{"formula": "WMoSe4", "sg": "Pmma", "case": "sheet, 2 layers thick", "measured": "bulk WMoSe4 (alloy, P63/mmc): smallest direct gap 1.56 eV (optical absorption at room temperature)", "xc": "PBE0@PBE", "calculated E_g (direct) [eV]": 2.502}
{"formula": "Ge2NI", "sg": "Pmn21", "xc": "PBE", "remark": "doubtful: it includes the strain energy of another functional's geometry", "formation enthalpy [eV per atom]": 0.12}
{"formula": "SiGe", "sg": "P1", "case": "manganese at the silicon position (Mn(Si)) (site 5 of 5), 1 out of 15", "xc": "PBEsol", "total magnetic moment per cell [μB]": 3, "largest local magnetic moment (spin contribution) [μB]": 3.017}
{"formula": "TaNbTe8", "sg": "P422", "xc": "RPBE", "calculated bandgap energy [eV]": 0.00}
{"formula": "(010) SnGeSi4 surface", "sg": "Imm2", "case": "6.0 Å slab, dangling bonds saturated with H", "xc": "PBEsol", "E_vac − E_VBM [eV]": 4.17}
{"formula": "Cs2RbTaO8", "sg": "I-42m", "case": "fluorine at the oxygen position (F(O)) (7-fold site), 1 out of 16", "xc": "r2SCAN+D3(BJ)-ATM", "total magnetic moment per cell [μB]": 1, "largest local magnetic moment (spin contribution) [μB]": 0.237}
{"formula": "(010) TiNbSi4 surface", "sg": "Amm2", "case": "film thickness 5.3 Å", "xc": "PBEsol", "WF [eV]": 4.61}
{"formula": "ThCr2Si2-type BaRu2As2", "sg": "I4/mmm", "case": "neutral vacancy on the ruthenium sublattice (V(Ru)), 25-site supercell, all Δμ = 0 relative to the elemental phases", "xc": "r²SCAN", "remark": "doubtful: it includes the strain energy of another functional's geometry", "formation energy E_f [eV]": 1.17}
{"formula": "CdZnAlGa3O8", "sg": "R3m", "xc": "PBEsol", "volumetric mass density [g/cc]": 6.002, "average nearest-neighbor distance [Å]": 1.966, "lattice constant a [Å]": 5.989, "lattice parameter c [Å]": 14.48, "average distance between Ga and its 6 nearest neighbours [Å]": 2.004, "average distance between Al and its 6 nearest neighbours [Å]": 1.940}
{"formula": "AuBr", "sg": "P42/ncm", "case": "sheet, 4 layers", "xc": "revTPSS", "E_vac − E_VBM [eV]": 5.29}
{"formula": "In2Al2P3As", "sg": "Pm", "case": "Si substituting for As, 1 in 4", "xc": "PBEsol", "substitutional energy [eV]": 1.64}
{"formula": "W3GeSi5", "sg": "Cm", "xc": "PET-MAD-S 1.6 (machine-learned potential)", "remark": "without LO-TO splitting", "highest-frequency Γ mode without LO–TO splitting [1/cm]": 430}
{"formula": "LuZrSb", "sg": "I4/mmm", "xc": "PBE", "average volume per atom [Å3/atom]": 24.4}
{"formula": "TaP", "sg": "P-6m2", "xc": "PBEsol", "average volume per atom [Å3/atom]": 15.5}
{"formula": "NaAgSc2TeSe3", "sg": "Pmmm", "xc": "PBEsol", "remark": "doubtful: the cell and its end members may not have kept one structure", "mixing enthalpy with respect to P4/mmm NaAgSc2Te4 and P4/mmm NaAgSc2Se4 [meV/atom]": 25.55}
{"formula": "quartz-type GeO2", "measured": "band gap 6.6 eV (hexagonal, quartz type)", "xc": "HSE06@PBE", "calculated bandgap energy [eV]": 5.37}